Calculated properties

Compound, Space group, Case, Theory, Remark, Result, measured
Mn-Pd compound Mn3Pd5, Cmmm, -, r2SCAN meta-GGA, -, mass density 9.75 g cm⁻³; energy relative to the most stable decomposition products 2 meV atom⁻¹; cohesive energy 4.25 eV/atom; DOS at EF 0.29 per eV per atom, -
calcium niobium oxide (CaNb2O4), Pbcm, -, Boltzmann equation in r2SCAN, -, "proportion of the phonon thermal conductivity due to interband tunnelling at room temperature in r2SCAN 1.34 %; κL,max/κL,min at room temperature (r2SCAN, BTE) 3.01; smallest eigenvalue of the κL tensor at room temperature (r2SCAN-BTE) 11.44 W/m·K; mean relative phonon linewidth at room temperature (r2SCAN) 0.6 %; mean κ_lat at room temperature obtained by solving the phonon Boltzmann equation with r2SCAN force constants 25.95 W/m·K", -
L10 MnGa, -, -, vdW-DF-cx, -, formation energy -0.1 eV/atom, -
barium gallium germanide (Ba2GaGe), Amm2, -, r2SCAN meta-GGA, -, shear modulus G 19 GPa; Young's modulus E 46 GPa, -
zeta-Ta4C3, -, -, r2SCAN meta-GGA, -, net spin moment 0.0 μ_B/atom, -
As1 Bi1 Ca2 O6, Cmc21, -, r2SCAN meta-GGA, -, formation energy -2.3 eV/atom, -
hafnium titanium germanide (HfTiGe4), Amm2, -, r2SCAN meta-GGA, -, net spin moment 0.0 μ_B/atom, -
CeIr2P2, P4/nmm, -, r2SCAN meta-GGA, -, shear modulus G 94 GPa; Young's modulus E 241 GPa, -
MgGa2SiN4, Pmn21, "bands: hse06, direction: fastest, kelvin: 300, field: 300, length: 50", ensemble Monte Carlo (on r2SCAN's valleys corrected by HSE06), -, electron peak velocity v_peak 2.75 10⁷ cm/s; applied field needed to bring electrons to 90% of their highest drift velocity 230 kV/cm; field strength at which the electron drift velocity vd peaks 330 kV/cm; electron drift velocity reduction from E_peak to 2E_peak 33 %; drift velocity of electrons in an electric field of 300 kV/cm 2.73 10⁷ cm/s; ensemble-averaged electron energy at a field strength of 300 kV/cm 0.369 eV, -
cerium thorium oxide (Ce3Th4O14), C2/m, -, r2SCAN+rVV10, -, bulk modulus 199 GPa, -
ikunolite (Bi4S3), R-3m, -, rev-vdW-DF2, -, volume per atom 28 Å3/atom, volume = 27.83 Å³/atom (diffraction)
melilite-type Ba2CuGe2O7, -, -, "Meep, on r2SCAN+U with the gap of HSE06", -, ER of the wire-grid polarizer (WGP) at 248 nm 0.9 dB; wire-grid polarizer transmittance at 248 nm 95 %, -
silver zinc gallium selenide (AgZnGaSe3), Cm, -, HSE06 hybrid DFT, -, computed minimum direct band gap 1.10 eV; bandgap calculated with spin–orbit coupling (SOC) 1.05 eV; mass density 5.42 g cm⁻³; energy relative to the most stable decomposition products 21 meV atom⁻¹, -
calcium nickel silicide (CaNi5Si2), Immm, -, r2SCAN meta-GGA, -, "λ × mean-squared phonon energy from r2SCAN (SOC correction included, if any) 176 meV²; logarithmic average phonon frequency ω_log in r2SCAN, including any spin-orbit correction 19.1 meV; Jd (clean limit) 0.00 MA/cm²", -
scandium aluminum nitride (Sc4AlN3), P63/mmc, -, r2SCAN meta-GGA, -, net spin moment 0.0 μ_B/atom, -
TaAs2, C2/m, -, r2SCAN meta-GGA, -, volume per atom 18 Å3/atom, -
cobalt selenide (Co3Se8), R-3, -, r2SCAN meta-GGA, -, volume per atom 18 Å3/atom, -
B19 TiPd, -, -, r2SCAN meta-GGA, -, computed electronic band gap 0.0 eV, -
yttrium iridium germanide (YIrGe), Pnma, -, r2SCAN+rVV10, -, bulk modulus 149 GPa, -
Mg-Zr-Sn compound Mg2ZrSn, P4/mmm, -, "r2SCAN, for the best-conducting or the mean polarisation", above a zero of ε1 at 2.39 eV that is too damped to count, first plasmon energy Ep (best-conducting or mean polarisation) 14.07 eV, -
cobalt aluminum silicide (Co2Al2Si), P-3m1, "(0001) slab, non-spin-polarized", r2SCAN meta-GGA, -, γ_surf 2.0 J/m^2, -
cesium gold phosphide (CsAuP), Cmce, (010) slab, r2SCAN+rVV10, -, E_vac − E_VBM 2.4 eV, -
Pd-Cd-Ga compound PdCd2Ga, P63/mmc, -, r2SCAN meta-GGA, -, shear modulus G 42 GPa; Young's modulus E 110 GPa, -
Y-Mn-Ni compound Y3MnNi8, R3m, -, r2SCAN meta-GGA, -, formation energy -0.3 eV/atom, -